| Formula | Space group | Case | observed | Method | Remark | CBM depth below vacuum [eV] |
|---|---|---|---|---|---|---|
| trigonal Cd₂MgTe₃(11-20) surface | P3m1 | 9.3 Å film | - | PBE+D3(BJ) | - | 3.74 |
| ordered Sc₂Se₀.₅S₂.₅ | - | neutral S vacancy (V_S) (site 1 of 5) in a sheet, 30-atom cell | - | optB88-vdW | doubtful | 5.33 |
| monoclinic BaSeS₃(001) surface | P2₁/m | 13.6 Å film | - | PBEsol | - | 3.92 |
| zinc-blende ZnS | F-43m | (110) surface, 13.3 Å film | electron affinity 3.8 eV ((110) face, photoemission ionisation energy minus band gap) | HSE06@PBE | - | 3.30 |